Simulation summary

Calculations on tetragonal ZrOS (P-4m2) (under 10 GPa pressure) with GW (G0W0@PBE) yield a calculated lowest direct bandgap of 2.756 eV.
With PET-OMat-S (machine-learned potential), we obtain for RuPtIr4Si6 (I-42m) (remark: doubtful: it relaxed to a cell whose proportions differ from the given one's by over 8%) a volume of 15.9 Å³ per atom.
Calculations on In2Ga3P2As3 (Imm2) with PBEsol (remark: doubtful: the gap is so narrow that the bands may be inverted) yield an electron effective mass m* of 0.03 m0.
With PBE, we obtain for HfTa2VSi4 (Pmm2) a volume of 15.9 Å³ per atom.
Calculations on a 2D form of HfSSe (strained +1% along both in-plane axes) with r²SCAN+rVV10 yield an E<sub>vac</sub> − E<sub>VBM</sub> of 6.23 eV.
Calculations on hexagonal close-packed Ru (-0.5% isotropic strain within the (0001) plane) with GFN1-xTB (tight binding) (remark: without LO-TO splitting) yield an ω<sub>max</sub>(Γ) of 199 1/cm.
Calculations on tetragonal YGaN<sub>2</sub> (P-4m2) with PBE (remark: without LO-TO splitting) yield an ω<sub>max</sub>(Γ) of 583 1/cm.
Calculations on tetragonal Li<sub>3</sub>Sb (P4/mmm) with LDA yield a volume of 17.4 Å³ per atom. As measured, Li3Sb (Fm-3m) has a volume of 17.75 Å³/atom (diffraction).
Calculations on orthorhombic La<sub>2</sub>NCl<sub>3</sub> (Ibam) with PBE yield a volume of 25.3 Å³ per atom.
With AM05, we obtain for monoclinic Si<sub>5</sub>C<sub>3</sub> (Pm) (under uniaxial strain of -1% in the [100] direction) a mean density of states in a window of roughly ±0.2 eV centred on E<sub>F</sub> of 0.133 states/eV per atom.
Calculations on triclinic Cd<sub>4</sub>SnGeSi<sub>2</sub>N<sub>8</sub> (P1) with PET-OMAD-S (machine-learned potential) (remark: without LO-TO splitting) yield an ω<sub>max</sub>(Γ) of 848 1/cm.
With PBE, we obtain for rhombohedral MgZnSe<sub>2</sub> (R3m) a volume of 25.2 Å³ per atom.
Calculations on orthorhombic VWSi<sub>4</sub> (Cmmm) with MACE-MPA-0 (machine-learned potential) yield a formation energy from the elements of -0.40 eV atom⁻¹.
With rev-vdW-DF2, we obtain for PtSbSe3 (C2/m) (on the lattice of PtSbTe3) (remark: doubtful) a mean density of states in a window of roughly ±0.2 eV centred on E<sub>F</sub> of 0.226 states/eV per atom.
With PBE0@PBE, we obtain for a nanosheet of aluminium chloride (-1% equibiaxial in-plane strain) a calculated band gap of 7.86 eV.
Calculations on rhombohedral InAlBi<sub>2</sub> (R-3m) with MACE-MPA-0 (machine-learned potential) yield a Hill shear modulus of 11.55 GPa, an E<sub>Hill</sub> of 31.77 GPa, an elastic constant C<sub>11</sub> of 59.31 GPa, an elastic constant C<sub>12</sub> of 28.37 GPa, an elastic constant C<sub>13</sub> of 39.69 GPa and an elastic constant C<sub>33</sub> of 46.11 GPa.
With LDA, we obtain for trigonal MoCo<sub>2</sub>Si<sub>6</sub> (P-3m1) (under 5 GPa pressure) a mean density of states in a window of roughly ±0.2 eV centred on E<sub>F</sub> of 0.375 states/eV per atom.
Calculations on Cd6S3SeTe2 (P3m1) (-0.75% uniaxial strain along [11-20]) with PET-OMAD-S (machine-learned potential) yield a strain energy E<sub>s</sub> of 0.205 meV per atom and an applied uniaxial stress (σ > 0 for tension) of -0.309 GPa.
With HSE06@PBE, we obtain for lanarkite (Pb<sub>2</sub>SO<sub>5</sub>) (+1% isotropic strain within the (001) plane) a calculated lowest direct bandgap of 4.459 eV.
Calculations on Mo3WS8 (Imm2) (+0.75% uniaxial strain along [001]) with GFN1-xTB (tight binding) (remark: doubtful) yield a directionally averaged hole effective mass (harmonic mean) of 1.244 m0.
Calculations on rhombohedral BiAlO<sub>3</sub> (R3c) with PBEsol yield a formation energy from the elements of -2.17 eV atom⁻¹.
With PBEsol, we obtain for trigonal AsAlN<sub>2</sub> (P3m1) (at the lattice parameters of InAlN<sub>2</sub>) a calculated band gap of 0.00 eV.
With PBEsol, we obtain for cubic ZrCo<sub>2</sub> (Fd-3m) a volume of 13.1 Å³ per atom. When it is measured, the volume is 13.89 Å³/atom (diffraction).
With WC, we obtain for GaAlN2 (Pmn21) (+1.2% uniaxial strain along [100]) a calculated lowest direct bandgap of 2.801 eV.